Calculated properties

Formula, Symmetry, Case, Theory, Remark, Result, experiment
Al₂Ti, Cmmm, "averaged over orientations, single crystal with fully diffuse surfaces, with the a axis shorter than b", r2SCAN + a Boltzmann size-effect model, not checked against measurements; its bulk resistivity comes from a calculation that missed its lab check, "line resistivity at 295 K (5 nm CD, aspect ratio 1) 55.8 micro-ohm cm; line resistivity at 295 K (10 nm CD, aspect ratio 1) 36.1 micro-ohm cm; line resistivity at 295 K (20 nm CD, aspect ratio 1) 26.1 micro-ohm cm; line resistivity at 295 K (50 nm CD, aspect ratio 1) 20.3 micro-ohm cm", -
a-SiO₂ (4.1 OH/nm²), -, "reaction O-H* + Ru(EtCp)2 → O-Ru(EtCp)* + EtCpH (Ru(EtCp)2 = bis(ethylcyclopentadienyl)ruthenium) at a full inhibitor layer of acetic acid (bound by AcOH + OH* → C2H3O2* + H2O; 3.4 per nm²), 1.45 nm² cell", rev-vdW-DF2//r2SCAN+rVV10, not checked against measurements; one patch of a glass that a learned potential made; the slab has a lower form, "E_TS relative to the separated reactants 2.05 eV; activation energy E_a referenced to the adsorbed state 2.79 eV; reaction energy before product desorption, relative to the separated reactants 1.60 eV; ΔE, separated reactants → separated products 1.99 eV", -
a-HfO₂ (6.7 OH/nm²), -, "reaction [C4H9O3P]H* + MoO2Cl2 → [C4H9O3P]MoO2Cl* + HCl at a full inhibitor layer of butylphosphonic acid (bound by BuPO3H2 + OH* → PC4H10O3* + H2O; 3.3 per nm²), 1.19 nm² cell", rev-vdW-DF2//r2SCAN+rVV10, not checked against measurements; one patch of a glass that a learned potential made; the separated products may be too high, "ΔE, separated reactants → separated products 0.14 eV", -
Ga-Zn-O in the amorphous phase (Ga:Zn at. ratio 1:1), -, "O atom (neighbours Zn at 1.95 Å (which has 4 O), Ga at 1.97 Å (4 O), Zn at 2.00 Å (4 O), Ga at 2.01 Å (4 O); 2.06 Å from the defect) at an O vacancy (charge +2; the missing O was bonded to 1 Ga and 2 Zn; nearest metals Ga at 1.8 Å, Zn at 2.1 Å, Zn at 2.2 Å, Ga at 3.2 Å and Zn at 3.5 Å)", LAK ΔSCF on r2SCAN geometries, "not checked against measurements; a learned potential made the glass; without the cell's charged background, about 0.2 eV higher per unit of positive charge", "O 1s chemical shift in binding energy, referenced to the average of all O sites in the defect-free film 1.36 eV", -
SiH4 adsorbed on bare amorphous InGaZnO4, -, "coverage 0.86 per nm², intact", RPBE-D3//r2SCAN+rVV10, "not checked against measurements; one small patch, and a learned potential made the glass; at best metastable, as a reacted form is lower in r2SCAN+rVV10", E_ad (negative values indicate attraction to the surface) -0.50 eV, -
gas-phase dissociative electron attachment e⁻ + SnMeBr3 → SnBr3⁻ + CH3, -, -, PBE0-D3(BJ)//ωB97X-D3(BJ), not checked against measurements, "E_th (thermochemical, 0 K) -1.25 eV", -
diamond cubic elemental silicon, Fd3̄m, "pair made of a substitutional Te impurity and a substitutional Au impurity, net spin 1 μB at charge 0 and 0 μB at charge -1", r²SCAN, "the carrier changes its orbital on the way; from an extrapolated curve; such barriers missed their lab check, and real ones can be far lower", classical barrier for hole capture at charge state -1 (configuration-coordinate diagram) 0.72 eV, -
α-aluminium oxide, -, "Al vacancy, net spin 3 μB at charge 0 and 2 μB at charge -1", r²SCAN, the spin is unsure; such values missed their lab check, "Franck–Condon energy E_FC in final charge state 0, from the ground-state geometry of initial charge state -1 0.60 eV; S (q = 0, from the q = -1 geometry) 7.4; effective phonon frequency ħΩ for charge state 0 in the 0/-1 configuration coordinate diagram 55 meV; Franck–Condon energy E_FC in final charge state -1, from the ground-state geometry of initial charge state 0 0.65 eV; S (q = -1, from the q = 0 geometry) 8.0; effective phonon frequency ħΩ for charge state -1 in the 0/-1 configuration coordinate diagram 58 meV", -
pristine iridium (111) substrate, -, "surface Ir atom (bonded to 9 Ir, and to Cl of the adsorbate; 0.1 Å above the adsorbate-free surface's top heavy atom; one of 2 alike) beside intact adsorbed MoCl5, coverage 0.98 per nm²", r2SCAN+rVV10, may be in another magnetic state, minimum bond distance r_min(Ir–Ir) 2.69 Å; longest Ir–Ir bond length 2.78 Å; substrate–adsorbate bond distance d(Ir–Cl) 2.39 Å, -
substitutional Cl on the O site in amorphous Ga-Zn-O (Ga:Zn = 2:1), -, "at an O site originally bonded to Ga at 1.84 Å, Ga at 1.88 Å, Zn at 1.96 Å", r²SCAN, a learned potential made the glass; not checked against measurements; one site in one model, "energy of reaction of ½Cl₂ with the oxygen vacancy of charge 0 to give a filled site of charge +1 (Fermi level at the bottom of the conduction band, negative if energetically favourable) -2.05 eV; energy of reaction of ½Cl₂ with the oxygen vacancy of charge +2 to give a filled site of charge +1 (Fermi level at the bottom of the conduction band, negative if energetically favourable) -2.65 eV", -
TeI₄ → TeI₃ + I (gas phase), -, -, B2GP-PLYP-D3(BJ)//ωB97X-D3(BJ), not checked against measurements, bond dissociation energy (BDE) at 0 K 1.15 eV, -
elemental silver (Ag), Fm3̄m, "decohesion at a (111) layer of germanium atoms substituting for silver, 3.42 Ge per nm² or 1 per 4 primitive cells of the plane, neutral cell, cut between atomic planes 2.37 Å apart", PBEsol on rescaled r2SCAN geometries, not checked against measurements, relaxed work of separation W_sep (both surfaces combined) 1.87 J/m^2, -
amorphous Si3N4 with 4.3 NH2 and 4.3 NH per nm², -, "etch step (*N)3Si(NH2) + HF(g) → (*N)2SiF(NH2) + *NH (HF breaking the Si-N back bond, with a neighbouring group of the surface as the proton's relay), at the Si that starts bonded to N at 1.73, N at 1.73, N at 1.79 and N at 1.79 Å, whose 1.79 Å bond breaks, 1.16 nm² cell", r2SCAN+rVV10, "this method missed its lab check on barriers; a higher saddle may lie on the way; its edge-sharing tetrahedra may be unusually reactive; one patch of a glass that a learned potential made; one site of one small amorphous model; the surface is metastable, as it has a lower form", forward barrier from the adsorbed state 1.43 eV; TS energy relative to isolated reactants 0.42 eV; E_a (reverse) 2.56 eV, -
CH₃CH adsorbed on the (100) facet of RuAl with Al as the terminating layer, -, -, rev-vdW-DF2, -, net QTAIM charge on the adsorbate -1.38 e; ΔΦ upon adsorption (1 adsorbate per 1.07 nm²) 0.38 eV; largest harmonic frequency of the adsorbed species 2928 1/cm, -
reaction SiH₂(SH)(g) + e⁻ → SiH₂⁺(g) + SH⁻(g) + e⁻, -, -, PBE0-D3(BJ)//ωB97X-D3(BJ), not checked against measurements, "E_th (thermochemical, 0 K) 9.81 eV", -
SnO2 (P42/mnm) with Br on 2.08% of the O sites (1.1×10²¹ cm⁻³), -, "periodic array of neutral dopants, at the undoped r2SCAN lattice, site symmetry m, no spin-orbit coupling", r²SCAN, "the same calculation in HSE06 missed its lab check; another form is close in energy, and other methods may prefer it", calculated change in E_g with doping (host-like valence edge to host-like conduction edge) 0.019 eV, -
otherwise unpassivated Ge(001)-(2×1), -, "reaction BH2* → BH* + H* (decomposition of an adsorbed fragment; the group's H moves to a surface Ge atom that is bonded to its site, and its B atom bonds to a surface Ge atom that is bonded to its site) at neighbouring atoms of two dimers in one row (Ge-BH2 and Ge-H), 2.56 nm² cell", rev-vdW-DF2//r2SCAN+rVV10, r2SCAN+rVV10 missed its lab check on barriers; other bonds change too; the surface rearranged as it relaxed, activation energy from the start of the reaction path 1.38 eV; energy barrier of the reverse step 0.52 eV, -
B20 RhSn, -, -, r²SCAN, -, unit cell dimension a 5.154 Å, a = 5.134 Å (cubic chiral B20 (FeSi type))
W on In's site with added H near the interface of amorphous HfO2 on amorphous In3GaZn2O8, -, 3.0 Å into the amorphous In3GaZn2O8 from interface 1, HISS, one site in one model; not checked against measurements, "dissociation energy for release of a free H atom, defect charge q = +2 in both initial and final states 1.76 eV; hydrogen binding energy (positive when bound, relative to the free atom) for E_F at the bottom of the conduction band of amorphous In₃GaZn₂O₈ 2.31 eV", -
breaking of the Hf-O bond by HCl(aq) in hafnium silicate modeled as the cluster Hf(OH)₃-OSi(OH)₃, -, "3 further explicit waters, etchant at 1 mol/L, its parts already together, a path on which the metal first binds the new group", r2SCAN-D4/SMD//B3LYP-D4, "this method missed its lab check; the change with temperature is unreliable; rough, as its top isn't a saddle; the metal has fewer neighbors than in many solids, so may react far more easily than its film; the metal may hold too few waters; ωB97M-V's barriers on metals are below measured ones; forms with a further bridge, which can be much lower, were left out", lg(k/s⁻¹) per bond from Eyring theory at 80 °C and c(preassociated etchant) = 1 mol/L 2.7, -
Ni in place of one Si atom in the top plane of the Ni/Si-terminated NiSi(111) surface, -, "axes b < a < c, Ni relaxes off the site", rev-vdW-DF2, a host atom moved far off its site, height of Ni relative to the top atomic plane of the clean surface -0.93 Å; Δr(Ni) relative to the lattice site 1.20 Å; r(Ni–nearest Si) 2.22 Å; distance of the nickel atom from the nearest neighboring nickel atom 2.40 Å; Bader charge on Ni -0.34 e; Δr_max (host atoms) 1.48 Å, -
single gas-phase pair of neutral Te and Hf atoms, -, "lowest electronic state found, positive if the Hf end is positive", scalar-relativistic r2SCAN, -, dipole moment with the atoms 0.9 Å apart 4.13 D; dipole moment with the atoms 1 Å apart 3.63 D; dipole moment with the atoms 1.1 Å apart 0.64 D; dipole moment with the atoms 1.2 Å apart -0.73 D; dipole moment with the atoms 1.3 Å apart -0.61 D; dipole moment with the atoms 1.4 Å apart -0.53 D, -
the gas-phase dissociative ionization e⁻ + GeH(OH)2 → GeH(OH)⁺ + OH + 2 e⁻, -, -, B2GP-PLYP-D3(BJ)//ωB97X-D3(BJ), not checked against measurements, "E_th (thermochemical, 0 K) 11.73 eV", -
TaRuSi, Ima2, "r2SCAN structure, axes c < a < b", HSE06 + Boltzmann transport with a constant relaxation time, the same calculation in r2SCAN missed its lab check on Hall coefficients for a constant mean free path; so anisotropic that a polycrystal's value can lie far from the mean, "low-field Hall coefficient R_0 for H ∥ a at T = 295 K -4.09 ×10⁻¹⁰ m³/C; ordinary Hall coefficient R_0 at 295 K in a weak field parallel to b (negative for electron-like carriers) -6.91 ×10⁻¹⁰ m³/C; ordinary weak-field Hall coefficient at 295 K with the field along the c axis (negative for electron-like carriers) -1.36 ×10⁻¹⁰ m³/C; ordinary R_H at 295 K (low-field limit, directional average, negative if electron-like) -4.12 ×10⁻¹⁰ m³/C", -